## lithium antimonide (space group Fm-3m, no. 225), (001)-plane biaxial strain: -1.6%
GGA-PBEsol results
volume: 16.9 Å³/atom
observed: unstrained Li3Sb (Fm-3m): volume = 17.64 Å³/atom (diffraction)

## galena (PbS) (space group Fm-3m), +3% biaxial strain in the (001) plane
GGA-PBEsol results
volume: 27.1 Å³/atom
observed: unstrained PbS (Fm-3m): volume = 26.15 Å³/atom (diffraction)

## tetragonal lead titanate (space group P4mm, no. 99), 4 GPa
GGA-PBEsol results
volume: 12.0 Å³/atom
observed: PbTiO3 (P4mm) at ambient pressure: volume = 12.67 Å³/atom (158 K, diffraction)

## HfWN (space group P3m1)
GGA-PBE results
volume: 13.8 Å³/atom

## ceria (CeO2) (space group Fm-3m), at 10 GPa
r2SCAN meta-GGA results
volume: 12.8 Å³/atom
observed: CeO2 (Fm-3m) at ambient pressure: volume = 13.19 Å³/atom (295 K, diffraction)

## Al1 P2 (space group P6/mmm, no. 191)
GGA-PBEsol results
volume: 15.0 Å³/atom

## potassium dichloroiodate (space group R-3m, no. 166)
PET-OMat-S (machine-learned potential) results
volume: 35.0 Å³/atom
observed: KICl2 (P21/c): volume = 33.47 Å³/atom (diffraction)

## hexagonal indium nitride
revPBE+D3(BJ) results
volume: 15.7 Å³/atom
observed: volume = 15.39 Å³/atom (diffraction)

## WRuN (space group R3m)
GGA-PBE results
volume: 11.8 Å³/atom

## omega-phase titanium, 6 GPa
MEAM (force field) results
volume: 16.9 Å³/atom
observed: Ti (P63/mmc) at ambient pressure: volume = 17.66 Å³/atom (diffraction)

## In1 Pd2 Sb1 (space group P-6m2, no. 187)
PET-MAD-S 1.6 (machine-learned potential) results
volume: 20.3 Å³/atom

## Al1 Ga2 N3 (space group I-4m2, no. 119)
GGA-PBEsol results
volume: 11.1 Å³/atom

## rock-salt lanthanum monotelluride (space group Fm-3m, no. 225), (111)-plane biaxial strain: -3%
MACE-MPA-0 (machine-learned potential) results
volume: 33.5 Å³/atom
observed: unstrained LaTe (Fm-3m): volume = 33.32 Å³/atom (diffraction)

## 3R-copper aluminum oxide
rigid-ion Morse (force field) results
volume: 9.8 Å³/atom
observed: volume = 10.04 Å³/atom (diffraction)

## boron nitride (space group F-43m, no. 216), (001)-plane biaxial strain: +1%
non-SCC DFTB (tight binding) results
volume: 6.5 Å³/atom
observed: unstrained BN (F-43m): volume = 5.91 Å³/atom (diffraction)

## B8 N1 P7 (space group P3m1, no. 156)
GFN1-xTB (tight binding) results
volume: 11.1 Å³/atom